NaCl-type ThC by PET-OMat (a learned potential that was trained on PBE), at its own relaxed structure and not DFT's → enthalpy of formation -0.29 eV atom⁻¹ [expt.: formation enthalpy -123.8 kJ/mol (298 K, standard enthalpy of formation)]
wolframite-type MnWO4 by revPBE+D3 (remark: D3 may have made this false) → enthalpy of formation -1.94 eV atom⁻¹ [expt.: formation enthalpy -1305 kJ/mol (powder, 298.15 K)]
CdTe by OFR2 → elastic stiffness constant C33 52.4 GPa, elastic stiffness constant C44 19.3 GPa, elastic stiffness constant C66 19.3 GPa [expt.: C44 20 GPa (single crystal)]
orthorhombic Ag2CrO4 by B3LYP → enthalpy of formation -1.11 eV atom⁻¹ [expt.: formation enthalpy -731.74 kJ/mol, or -1.0834 eV/atom (298 K)]
In2Te3 (space group Imm2) by HSE → lattice parameter a 4.418 Å, lattice constant b 13.334 Å, unit cell dimension c 6.343 Å
orthorhombic Sb2Se3 by HSE → computed direct gap E_g^dir 1.55 eV [expt.: smallest direct gap 1.17 eV (orthorhombic, 298 K)]
CsSnI3 (space group Pnma), r2SCAN+rVV10 optimized structure by an optimally tuned hybrid with spin-orbit coupling (remark: it relaxed far from the starting structure) → computed band-gap energy 1.14 eV
B1 CaTe by HSE → elastic stiffness constant C33 87.8 GPa, elastic stiffness constant C44 20.0 GPa, elastic stiffness constant C66 20.0 GPa
rutile CrO2 by revPBE → magnetic moment per atom 0.67 μB per atom [expt.: saturation moment per atom 0.667 μB (0 K)]
Sc3CrO6 (space group R-3) by BLYP → atomic volume 11.8 Å³ per atom
marokite (CaMn2O4) by r2SCAN+U (remark: in its own antiferromagnetic order) → magnetic moment per atom 0.00 μB per atom
NdTe2 (space group P4/nmm) by LDA → enthalpy of formation -1.30 eV atom⁻¹
NaCl-type RbI by revPBE → lattice parameter a 7.712 Å [expt.: a = 7.34 Å (rock-salt, 298 K, powder X-ray diffraction)]
ferberite (FeWO4) (space group P2/c) by PBE+D3 (remark: D3 may have made this false) → atomic volume 11.2 Å³ per atom [expt.: volume 11.25 Å³/atom (diffraction)]
In4Te3 (space group Pnnm), on the r2SCAN+rVV10 structure by B3LYP → computed direct gap E_g^dir 0.83 eV [expt.: band gap 0.48 eV (In4Se3 type, orthorhombic, direct)]
Tl2BiP2S7 (space group C2/c) by r2SCAN+rVV10 → lattice parameter a 23.042 Å, lattice constant b 6.690 Å, unit cell dimension c 18.422 Å, lattice angle β 121.01 deg
half-Heusler TiCoSb by r2SCAN+D4 → atomic volume 16.6 Å³ per atom
Na2Ti3O7 (space group P21/m) by r2SCAN+D4 → enthalpy of formation -3.06 eV atom⁻¹ [expt.: formation enthalpy -3479.8 kJ/mol (monoclinic, 298.15 K)]
α-Co (space group P63/mmc) by RPBE → magnetic moment per atom 1.65 μB per atom [expt.: saturation moment per atom 1.715 μB (single crystal, Magnetic balance from -183 degC up)]
Na2In2SiS6 (space group Cc) by GGA-PBEsol → lattice parameter a 11.921 Å, lattice constant b 7.900 Å, unit cell dimension c 12.214 Å, lattice angle β 108.27 deg
CaMgSi (space group Pnma) by HSEsol → lattice parameter a 7.415 Å, lattice constant b 4.401 Å, unit cell dimension c 8.227 Å [expt.: a = 7.441, b = 4.41, c = 8.292 Å (100 K, diffraction, on the paper's own axes)]
Cd2SiO4 (space group Fddd) by optB88-vdW → lattice parameter a 6.058 Å, lattice constant b 9.885 Å, unit cell dimension c 11.938 Å [expt.: a = 6.011 Å (single crystal, single-crystal X-ray diffraction, on the paper's own axes)]
B1 BaS by GGA-PBE → lattice parameter a 6.429 Å [expt.: a = 6.37 Å (face-centered cubic)]
CeMoO4Cl (space group Pc) by r2SCANh → computed band-gap energy 2.03 eV